DFT results

stibnite (diantimony trisulfide) by optB86b-vdW (remark: without LO-TO splitting) => highest optical phonon frequency at Γ 322 cm⁻¹
RhSn$_2$ in I4/mcm, No. 140, on the r2SCAN structure by RPA (remark: from white Sn) => ΔH$_f$ -0.49 eV/atom
Tl2CdSnSe4 in I-42m by r2SCAN, corrected for spin-orbit coupling => calculated band gap 0.84 eV; vs observed: band gap 1.39 eV (optical)
bismuth oxyselenide (Bi$_2$O$_2$Se) in I4/mmm, No. 139 by SCAN => volume per atom 18.6 Å^3/atom; vs observed: volume 18.49 Å³/atom (diffraction)
spinel cobalt(II) chromite in Fd$\bar{3}$m, No. 227 by MS2 => ΔH$_f$ -2.05 eV/atom; vs observed: formation enthalpy -1437.5 kJ/mol (298.15 K)
barium magnesium tetrafluoride (BaMgF$_4$) in Cmc2$_1$, No. 36 by PBE+D3 => static relative permittivity 11.8; vs observed: BaMgF4 (Cmc21): static permittivity 10 (film)
hexagonal chromium(I) hydride by PBE+U => volume per atom 9.7 Å^3/atom
rock-salt BaS in Fm-3m by B3LYP => K$_0$ 41 GPa; vs observed: bulk modulus 39.42 GPa (powder)
alpha-lithium metaborate by PBE => calculated direct band gap 5.25 eV; vs observed: optical gap 7.56 eV (vacuum-UV transmission cutoff)
palmierite-type barium orthovanadate by vdW-DF3-opt2 => a-axis lattice constant 5.761 Å, c 21.302 Å; vs observed: a = 5.773, c = 21.339 Å (diffraction)
K$_2$ZnSn$_2$Se$_6$ in P4/ncc, No. 130, on the r2SCAN+rVV10 structure by HSE06 => calculated band gap 2.48 eV; vs observed: K2ZnSn2Se6 (tetragonal): band gap 1.71 eV
wurtzite ZnO in P63mc, on the r2SCAN structure by HSE06 with spin-orbit coupling => calculated direct band gap 2.52 eV; vs observed: band gap 3.2 eV (bulk)
Zn3P2S8 in P-4n2 by HSE06 => volume per atom 21.9 Å^3/atom; vs observed: volume 21.31 Å³/atom (diffraction)
lithium perchlorate (LiClO$_4$) in Pnma, No. 62 by r²SCAN => volume per atom 11.8 Å^3/atom; vs observed: volume 11.91 Å³/atom (173 K, diffraction)
spherocobaltite (cobaltous carbonate) by r²SCAN => a-axis lattice constant 4.655 Å, c 14.797 Å; vs observed: a = 4.658, c = 14.958 Å (calcite type (cobalticalcite), 299 K, X-ray diffraction)
zinc telluride (ZnTe) by PBEsol => ν$_{TO}$(Γ) 181 cm⁻¹; vs observed: zone-centre TO phonon 5.47 THz